First-principles data

DFT (PBE) run on BiIn2HgMg2 in No. 6 finished: density of electronic states g(E) within roughly 0.4 eV on either side of the Fermi level = 0.404 states/eV per atom
DFT (PBEsol) run on SnPtCe in No. 62 finished: lattice constant a = 7.246 Å, lattice parameter b = 4.576 Å, unit-cell parameter c = 7.986 Å, mass per unit volume = 11.38 g/cc, mean distance to the closest neighbouring atom = 2.793 Å [measured: a = 7.469, b = 4.629, c = 8.019 Å (powder, X-ray diffraction, on the paper's own axes)]
DFT (PBEsol) run on Zr2W3Hf3C4 in No. 156, under biaxial strain of +1.2% in the (0001) plane finished: lattice constant a = 3.181 Å, unit-cell parameter c = 20.20 Å, mass per unit volume = 12.36 g/cc, mean distance to the closest neighbouring atom = 2.349 Å, minimum distance from Hf to its nearest neighbors = 2.208 Å, maximum first-shell bond length around hafnium = 2.256 Å
DFT (LDA) run on sederholmite (nickel monoselenide), under biaxial strain of -1% in the (11-20) plane finished: lattice constant a = 3.605 Å, unit-cell parameter c = 4.990 Å, mass per unit volume = 8.050 g/cc, mean distance to the closest neighbouring atom = 2.420 Å, minimum distance from Ni to its nearest neighbors = 2.420 Å, maximum first-shell bond length around nickel = 2.495 Å [measured: unstrained NiSe (hexagonal NiAs type, P63/mmc): a = 3.661, c = 5.356 Å (293 K, powder X-ray diffraction); unstrained NiSe (hexagonal, P63/mmc): density = 7.2 g/cm³ (298 K)]
DFT (LDA) run on ZnScInO4 in No. 160, pressure: 4 GPa finished: calculated electronic band gap = 2.0 eV
DFT (r2SCAN) run on Al3As2Sb in No. 156 finished: CBM effective mass = 0.21 m_0
DFT (PBE) run on AlGaScLuO6 in No. 8 finished: CBM effective mass = 0.42 m_0
DFT (PBEsol) run on Ga2Zr3 in No. 127 finished: volume per atom = 19 Å^3/atom [measured: volume = 19.94 Å³/atom (diffraction)]